tetragonal TiNi5Al4 in P4/mmm, on the lattice of ScNi5Al4 by HSE06 => calculated band gap 0.0 eV
Hf3Ga5 in Pmmm by BLYP => formation energy -0.3 eV/atom
monoclinic Ba2Y2O5 in C2/m by optB86b-vdW => calculated band gap 2.9 eV
Nb2GaC in R3m by PBEsol => volume 14 Å³/atom
tetragonal Ir3CuAl4 in P4/mmm by HSE06 => formation energy -0.9 eV/atom
rhombohedral SbOF in R-3m by HSE06 => volume 16 Å³/atom [observed: SbOF (Pnma): volume 16.62 Å³/atom (diffraction)]
CsKC8N6 in Cm by PBEsol => formation energy 0.1 eV/atom
tetragonal RuAl2 in I4/mmm, +0.75% uniaxial strain along [001] by N12 => energy relative to the unstrained cell 0.462 meV/atom, uniaxial stress, positive in tension 1.400 GPa
orthorhombic Ba4BiCl5 in Immm by N12 => calculated band gap 1.1 eV
rhombohedral InGeSb2 in R-3m by HSE06 => lowest optical phonon at the zone centre (negative if imaginary) 80.29 cm⁻¹
trigonal Re3Se4Te2 in P-3m1 by r2SCAN+rVV10 => density of states within about 0.2 eV of the Fermi level 0.797 states/eV per atom
monoclinic SiO2 in P21/c, -1.6% biaxial strain in the (001) plane by PET-OMAD-S (machine-learned potential) => energy relative to the unstrained cell 0.838 meV/atom, mean in-plane stress, positive in tension -0.555 GPa
Ag4HClBr2 in P2/m by PBEsol => volume 19 Å³/atom
triclinic Cs2PuBr3Cl3 in P1 by HSE06 => largest spin moment on one atom 4.298 μB
tetragonal ordered TlCd0.5Zn0.5F3 in P4/mmm, at 6 GPa by r2SCAN => volume 15 Å³/atom
RuPdAl2 in Fm-3m by SevenNet-l3i5 (machine-learned potential) => volume 14 Å³/atom
monoclinic Ag2HgSnS3Se in Cm by r2SCAN0 => calculated band gap 1.7 eV
hexagonal H in P63/mmc, at 4 GPa by PET-MAD-S 1.6+D3(BJ) (machine-learned potential) => lowest optical phonon at the zone centre (negative if imaginary) -376.3 cm⁻¹
cubic Mn2RhIn in F-43m, on the lattice of Mn2CoIn by AM05 => density of states within about 0.2 eV of the Fermi level 1.122 states/eV per atom, mean Fermi velocity 1.901 10⁵ m/s, spin polarisation near the Fermi level -60.40 %, largest spin moment on one atom 3.262 μB
orthorhombic Ru2RhNiAl4 in Pmm2 by PBEsol => lowest optical phonon at the zone centre (negative if imaginary) 122.1 cm⁻¹, electron-phonon coupling constant λ 0.097, electrons' mean free path at 300 K 33.60 nm
triclinic Sc2SnSi3O11 in P1 by HSE06+D3(BJ) => formation energy -2.8 eV/atom
tetragonal MnCo5Pt2 in I4/mmm by HSE06 (remark: doubtful) => volume 13 Å³/atom
LaAgN in P4/nmm by HSE06 => volume 19 Å³/atom
TaTi2Al4 in I4/mmm by HSE06 (remark: without LO-TO splitting) => highest zone-center phonon 461 cm-1